compound, space group, system, theory, remark, result, lab value
tungsten ruthenium carbide (WRu3C4), R3m, -, SevenNet-l3i5 (machine-learned potential), without LO-TO splitting, highest-frequency Γ mode without LO–TO splitting 610 cm-1, -
rubidium potassium lanthanum bromide (RbK2LaBr6), R3, -, r²SCAN, -, cell volume per atom 41.8 Å^3/atom, -
Mg2SiO4, P-3m1, +3.6% uniaxial strain along [11-20], LDA, -, average high-frequency dielectric constant 2.825; direction-averaged n(0) 1.681, "unstrained Mg2SiO4 (olivine): refractive index 1.651 (at 589 nm, mean index)"
CsRbCaClI3, Imm2, -, r²SCAN, doubtful: the cell and its end members may not have kept one structure, mixing energy relative to Cs2CaClI3 and Rb2CaClI3 in the Immm structure 0.679 meV/atom, -
SnPb3F4Br4, Cm, +0.8% uniaxial strain along [010], rVV10, -, frequency of the lowest Γ-point optical mode (negative values denote imaginary frequencies) 32.65 cm-1, -
RhGaS, Pmn21, -1% uniaxial strain along [010], AM05, -, cell volume per atom 15.8 Å^3/atom, -
silver vanadium oxide (AgVO3), R-3c, -, CHGNet 0.3.0 (machine-learned potential), -, cell volume per atom 10.9 Å^3/atom, AgVO3 (C2/c): volume 14.08 Å³/atom (diffraction)
YScCO, P63mc, -, PBEsol, -, hole conductivity effective mass (directional harmonic mean) 1.060 m_0; VRH shear modulus G 65.03 GPa; E_VRH 169.3 GPa; elastic stiffness constant C11 231.1 GPa; elastic stiffness constant C12 91.45 GPa, -
Ag3VSSe3, R3m, -, PBEsol, doubtful, average high-frequency dielectric constant 6.928; direction-averaged n(0) 2.632, -
α-Sr2VO4, I4/mmm, -, TM, -, cell volume per atom 13.2 Å^3/atom, volume 13.22 Å³/atom (diffraction)
cesium potassium magnesium antimonide (CsKMg2Sb2), P4mm, -, ωB97X, -, calculated electronic band gap 5.17 eV, -
alpha-PtO2, P63mc, under biaxial strain of -1% in the (0001) plane, r2SCAN+D3(BJ), -, ε_zz (z normal to the (0001) plane) 1.254 %, -
yttrium aluminum indium oxide (Y2AlInO6), Cm, "(100) biaxial strain, ε_∥ = -3%, ε_⊥ = 0", r²SCAN, -, strain-induced change in total energy 30.78 meV/atom; half-trace of the in-plane stress tensor (compression negative) -13.77 GPa, -
zircon-type LuVO4, -, at p = 6 GPa, r²SCAN, -, calculated electronic band gap 3.37 eV, LuVO4 (I41/amd) at ambient pressure: band gap 3.79 eV (normal-incidence reflectance maximum)
Mg3Ca, Pm-3m, -, LDA, -, DOS within ~0.2 eV of E_F 0.641 states/eV per atom, -
MoSi2-type Ti2Pd, I4/mmm, -2.25% uniaxial strain along [100], r²SCAN, -, frequency of the lowest Γ-point optical mode (negative values denote imaginary frequencies) 151.3 cm-1, -